Computed values

[EAM (force field)] Pt3CoNi8 (space group Pmmm): wavenumber of the lowest-lying optical phonon at the Brillouin zone centre (negative if imaginary) = 76.35 cm⁻¹
[BLYP] Ge1 O6 Si2 (space group C222), +1.6% equibiaxial strain in (001), other strain components zero (remark: doubtful): hole effective mass (harmonic mean over directions) = 2.829 m_0
[r2SCAN meta-GGA] TiWC (space group P3m1), at 5 GPa: wavenumber of the lowest-lying optical phonon at the Brillouin zone centre (negative if imaginary) = 185.2 cm⁻¹
[PBE+U] Fe1 Na1 O6 Ti2 (space group P4mm): highest spin moment of any atom = 4.190 Bohr magnetons
[HSE06@PBE] Cd1 Ge1 O4 Zn1 (space group Imma): calculated bandgap = 2.5 eV
[DFT-LDA] NbWTi2O8 (space group Immm), +3% uniaxial strain along [100]: atomic volume = 11 Å³ per atom
[HSE06@PBE] Mg1 O2 Sn1 (space group Imma), -3.6% [010] uniaxial strain, lateral dimensions fixed: calculated smallest valence-to-conduction band gap at the same k-point = 2.250 eV
[DFT (PBEsol)] Ge3S2Se (space group P-3m1): E_form = -0.3 eV/atom
[r2SCAN meta-GGA] Ca1 Hf1 Mo1 O6 (space group P312): conduction-band effective mass = 1.80 m_0
[DFT (PBEsol)] Ag2 Cu1 Pd3 Sn2 (space group Pmm2): electronic density of states near the Fermi level (within about 0.2 eV) = 0.383 states/eV per atom
[GFN1-xTB (tight binding)] Mo2 S8 Ta1 W1 (space group Pmm2), +0.8% [001] uniaxial strain: electronic density of states near the Fermi level (within about 0.4 eV) = 0.306 states/eV per atom, ΔE vs. the undeformed cell = 0.542 meV atom⁻¹, uniaxial stress (tension positive) = 1.258 GPa
[DFT-LDA] Re1 Sn1 Te4 (space group P3m1): electronic density of states near the Fermi level (within about 0.2 eV) = 0.871 states/eV per atom
[DFT (PBEsol)] Ag1 F6 Pd1 Rb2 (space group I4/mmm): atomic volume = 16 Å³ per atom
[DFT (PBEsol)] Na3MnCPO7 (space group P21/m), +1.6% uniaxial strain along [010]: distance from Mn to its farthest first-shell neighbor = 2.338 angstrom, strain averaged over the two transverse directions = -0.363 %
[GFN1-xTB (tight binding)] S2 Ti1 (space group P3̄m1) (remark: doubtful: it relaxed to a cell whose proportions differ from the given one's by over 8%): wavenumber of the lowest-lying optical phonon at the Brillouin zone centre (negative if imaginary) = 223.5 cm⁻¹
[PET-MAD-S 1.6 (machine-learned potential)] Pb9 Si3 Sn4 (space group P3m1) (remark: without LO-TO splitting): highest-frequency Γ mode without LO–TO splitting = 407 cm⁻¹
[r2SCAN meta-GGA] B2 N1 P1 (space group P3m1): wavenumber of the lowest-lying optical phonon at the Brillouin zone centre (negative if imaginary) = 286.6 cm⁻¹
[HSE06@PBE] Li2 Nb1 S6 Ta1 (space group R3), ε_biax = -1% in the (0001) plane: calculated smallest valence-to-conduction band gap at the same k-point = 1.778 eV
[DFT (PBE)] MoCr3 (space group Cmmm), +3% uniaxial strain along [010], other dimensions held: electronic density of states near the Fermi level (within about 0.2 eV) = 0.800 states/eV per atom, mean carrier speed at the Fermi energy = 4.566 10⁵ m/s
[DFT (PBEsol)] Ga4AlAs5 (space group I-4), -2.4% biaxial strain in the (001) plane: atomic volume = 22 Å³ per atom
[DFT (PBE)] B2 MnZn (remark: not the ground state): volumetric mass density = 7.409 g/cm³, average nearest-neighbor distance ⟨dNN⟩ = 2.597 angstrom, lattice parameter along the a axis = 2.999 angstrom, avg. NN distance at the Mn site (8 neighbors) = 2.597 angstrom; vs measured: a = 3.07 Å (diffraction)
[revPBE+D3(BJ)] Mg1 Te1 (space group F4̄3m): atomic volume = 32 Å³ per atom; vs measured: Mg1 Te1 (P63mc): volume 32.42 Å³/atom (diffraction)
[PBE+D3(BJ)] rock-salt ZnO: calculated bandgap = 0.8 eV; vs measured: ZnO (hexagonal (C6v)): band gap 3.44 eV (single crystal, direct)
[PBE+U] Gd2Ni5Si4 (space group C2/m): lattice parameter along the a axis = 11.55 angstrom, b = 3.825 angstrom, c = 8.569 angstrom, conventional unit-cell parameter β = 118.5 °
[r2SCAN meta-GGA] Ge1 N8 Si3 Zn4 (space group P4̄), ε_biax = +0.8% in the (110) plane: ΔE vs. the undeformed cell = 1.738 meV atom⁻¹, average of the two in-plane principal stresses (tension taken as positive) = 3.472 GPa
[DFT-LDA] WTiSi4 (space group C2/m): atomic volume = 13 Å³ per atom
[DFT (PBEsol)] O4 Si1 Ti1 (space group C2) (remark: doubtful: it includes the strain energy of another functional's geometry): E_form = -2.8 eV/atom
[PET-MAD-S 1.6 (machine-learned potential)] Ag2 Ni1 Sn1 (space group P4/nmm), ε_biax = +3% in the (110) plane: atomic volume = 17 Å³ per atom
[HSE06@PBE] Al1 Ga1 N2 (space group P3m1), +4.5% equibiaxial strain in (0001), other strain components zero: calculated bandgap = 3.4 eV
[AM05] N1 Zr1 (space group Fm3̄m), at the lattice parameters of TiN: electronic density of states near the Fermi level (within about 0.2 eV) = 0.252 states/eV per atom, mean carrier speed at the Fermi energy = 12.45 10⁵ m/s, modulus of rigidity (Hill average) = 257.9 GPa, aggregate Young's modulus Y (VRH) = 685.2 GPa, c11 = 1513 GPa, c12 = 241.1 GPa; vs measured: unstrained N1 Zr1 (cubic rocksalt, Fm-3m): shear modulus 157 GPa; unstrained N1 Zr1 (fcc, Fm-3m): Young's modulus 510 GPa
[DFT (PBE)] Y2Ni3AsCl (space group R3m): atomic volume = 18 Å³ per atom
[DFT-LDA] B6 N1 P5 (space group Cm), strained +4.5% in shear between [100] and [010]: hole effective mass (harmonic mean over directions) = 0.326 m_0